Task: estimate the PBEsol+DMFT result for Co2MnFe (space group P4/mmm).
Answer: calculated band gap 0.00 eV

Task: estimate the HSE06 result for AlInSe2 (space group Cm).
Answer: calculated band gap 0.15 eV

Q: What does DD-RSH-CAM give for HgZn3Se4 (space group P3m1)?
A: The calculated band gap is 1.59 eV.

Task: estimate the HISS result for Zn3SeC3 (space group P-6m2).
Answer: calculated band gap 0.00 eV

Q: What does mBJ give for Sc2InGaN4 (space group P2/m) (+1.6% biaxial strain parallel to (001))?
A: The calculated band gap is 2.40 eV.

Task: estimate the r2SCAN result for Al2B6N5P3 (space group P3m1) (-1.5% biaxial strain parallel to (0001)) (remark: doubtful: the gap is so narrow that the bands may be crossed or inverted).
Answer: calculated band gap 0.12 eV

Task: estimate the r2SCAN+D3(BJ) result for CdAlB4 (space group Immm) (in the MgAlB4 lattice).
Answer: calculated band gap 0.00 eV

Task: estimate the DD-r2SCANH result for Cs2AuBr (space group Cmcm).
Answer: calculated band gap 1.88 eV

Q: What does r2SCAN give for palmierite-type Ba3Nb2O8 ((0001) plane strained biaxially by -2.4%, remaining dimensions unchanged)?
A: The calculated band gap is 5.38 eV.

Q: What does HSE06 give for Li2AgPSeS3 (space group Cm)?
A: The calculated band gap is 2.98 eV.

Q: What does r2SCAN give for CaSnF6 (space group P312) (under 16 GPa)?
A: The calculated band gap is 6.79 eV.

Task: estimate the DD-RSH-CAM result for CaTiN2 (space group Pmmn).
Answer: calculated band gap 2.03 eV

Task: estimate the HSE06 result for PtP2O2 (space group R-3m) (under 3 GPa).
Answer: calculated band gap 0.00 eV

Task: estimate the HSEsol+SOC result for Rh4Sn3Pb5 (space group P-43m) (-1.2% uniaxial strain along [110]).
Answer: calculated band gap 0.00 eV

When MgGa2Se4 (defect chalcopyrite-like, tetragonal, I-4) is measured, the band gap is 2.96 eV (powder, 300 K, UV-Vis-NIR diffuse reflectance).
Task: estimate the HISS result for MgGa2Se4 (space group P-42m).
Answer: calculated band gap 2.71 eV

Q: What does HISS give for Cu2CdGeSe2Te2 (space group Fmm2)?
A: The calculated band gap is 0.87 eV.

Task: estimate the HSE06 result for NaPS2 (space group C2/c) (in the NaAsS2 lattice).
Answer: calculated band gap 1.73 eV

Q: What does HSE06 give for Sr2Cu2InSi (space group P4mm) (in the Sr2Ir2InSi lattice)?
A: The calculated band gap is 0.00 eV.

Q: What does HISS give for CdSiN2 (space group I-4m2) (in the CdCN2 lattice) (remark: doubtful)?
A: The calculated band gap is 1.11 eV.

In experiments on unstrained CdGa2O4 (Fd-3m), the band gap is 3.5 eV (powder, diffuse reflectance).
Q: What does r2SCAN+D4 give for CdGa2O4 (space group P-42m) (+2.4% biaxial strain parallel to (001))?
A: The calculated band gap is 1.98 eV.

Q: What does DD-RSH-CAM give for Cs2RbKCl2F2 (space group P2/m)?
A: The calculated band gap is 9.29 eV.

Q: What does r2SCAN+rVV10 give for Mo3S3Se2Te (space group Cm)?
A: The calculated band gap is 0.94 eV.

Task: estimate the PBE0 result for Ca4OS3 (space group Pmn21).
Answer: calculated band gap 4.58 eV

Task: estimate the PBEsol result for Y3RhIn2Al3 (space group P-62m).
Answer: calculated band gap 0.00 eV

In experiments on Al0.8Sc0.2N (alloy, P63mc), the band gap is 5.0 eV (film, absorption edge from spectroscopic ellipsometry).
Q: What does MS-PBEl give for ScAl4N5 (space group I-4m2)?
A: The calculated band gap is 2.85 eV.

Q: What does HSE06 give for Mg2Pb2S3Se (space group R3m)?
A: The calculated band gap is 1.87 eV.

Q: What does HSE06 give for PdZn3 (space group I4/mmm)?
A: The calculated band gap is 0.00 eV.

Task: estimate the mTASK result for BaZn2MgSi2O8 (space group P-3).
Answer: calculated band gap 5.96 eV

Task: estimate the r2SCAN+D3(BJ) result for ZrTiN2 (space group C2/m).
Answer: calculated band gap 0.00 eV

Q: What does evGW0@r2SCAN give for BaPbTe2 (space group R-3m)?
A: The calculated band gap is 2.39 eV.

Q: What does LDA give for LaAuGa6 (space group P4/mmm) (+2% biaxial strain in the (100) plane, other dimensions held)?
A: The calculated band gap is 0.00 eV.

Task: estimate the r2SCAN result for MoVRuC (space group P-3m1).
Answer: calculated band gap 0.00 eV